1. Ba₂ZrSnO₆ [P4/mmm, No. 123]: DFT-PBE formation energy from the elements -2.75 eV per atom
2. Li₂TaNbO₆ [R3, No. 146]: MACE-MPA-0 (machine-learned potential) formation energy from the elements -2.76 eV per atom
3. FeCoSb2PS [Pm], 1 + 1 superlattice: RPBE (remark: doubtful: it includes the strain energy of another functional's geometry) formation energy from the elements -0.17 eV per atom
4. Ni₂MnFe [P6̄m2, No. 187], m/n superlattice, m = 2, n = 2: WC (remark: doubtful: it includes the strain energy of another functional's geometry) formation energy from the elements 0.03 eV per atom
5. CoCuAs₂P₂ [P1, No. 1], m/n superlattice, m = 4, n = 4: MACE-MPA-0 (machine-learned potential) (remark: doubtful: it relaxed to a cell whose proportions differ from the given one's by over 8%) formation energy from the elements -0.10 eV per atom
6. TaS₂, sheet: PET-OMAD-S (machine-learned potential) (remark: doubtful: it includes the strain energy of another functional's geometry) formation energy from the elements -1.09 eV per atom
7. HfN [P6₃/mmc, No. 194]: DFT-PBE formation energy from the elements -1.70 eV per atom [experiment: HfN (Fm-3m): formation enthalpy -373.6 kJ/mol, or -1.936 eV/atom (298.15 K)]
8. PtRuNi2Si2Ge2 [P1], 2 + 2 superlattice: PET-OMat-S (machine-learned potential) formation energy from the elements -0.44 eV per atom
9. GaSe, sheet: PBE+D3(BJ) formation energy from the elements -0.50 eV per atom
10. CdZn3SeSTe2 [P3m1], 2 + 2 superlattice: PET-OMat-S+D3(BJ) (machine-learned potential) formation energy from the elements -0.47 eV per atom
11. ZrTaMo [Cmmm, No. 65], m/n superlattice, m = 1, n = 1: DFT-PBE formation energy from the elements 0.08 eV per atom
12. Bi₂S₃, sheet: revPBE+D3(BJ) (remark: doubtful: it includes the strain energy of another functional's geometry) formation energy from the elements -0.45 eV per atom
13. K2PtS2 [Immm]: DFT (r2SCAN) (remark: doubtful: it includes the strain energy of another functional's geometry) formation energy from the elements -1.11 eV per atom
14. cubic perovskite KTaO₃: MACE-MPA-0 (machine-learned potential) formation energy from the elements -2.82 eV per atom [experiment: formation enthalpy -1408 kJ/mol (perovskite, powder, calorimetry)]
15. Mn2Pt3Ni3 [Pmmm]: revPBE (remark: doubtful: it includes the strain energy of another functional's geometry) formation energy from the elements -0.27 eV per atom
16. InAlNSb [P3m1, No. 156]: MACE-MPA-0 (machine-learned potential) formation energy from the elements -0.07 eV per atom
17. TiW₂ [Fmmm, No. 69]: PET-OMat-S (machine-learned potential) formation energy from the elements -0.03 eV per atom
18. PtPdSi2 [Pmc21]: PET-OMAD-S (machine-learned potential) formation energy from the elements -0.68 eV per atom
19. Zn₄SeSTe₂ [P3m1, No. 156], m/n superlattice, m = 1, n = 1: DFT-PBE formation energy from the elements -0.56 eV per atom
20. Al₂Ga₂P₃N [Amm2, No. 38], m/n superlattice, m = 1, n = 1: PBE+D3(BJ) (remark: doubtful: it includes the strain energy of another functional's geometry) formation energy from the elements -0.47 eV per atom
21. NbCr₂RuC₂ [P4mm, No. 99]: PET-OMat-S (machine-learned potential) formation energy from the elements 0.09 eV per atom
22. FeCoPt₃PdNi₂ [Pmm2, No. 25], m/n superlattice, m = 1, n = 1: DFT-PBE formation energy from the elements -0.10 eV per atom
23. Cu6GaSn [P-6m2], 1 + 1 superlattice: DFT (r2SCAN) (remark: doubtful: it includes the strain energy of another functional's geometry) formation energy from the elements -0.01 eV per atom
24. YNbO4 [P2/c]: SCAN (remark: doubtful: it includes the strain energy of another functional's geometry) formation energy from the elements -3.44 eV per atom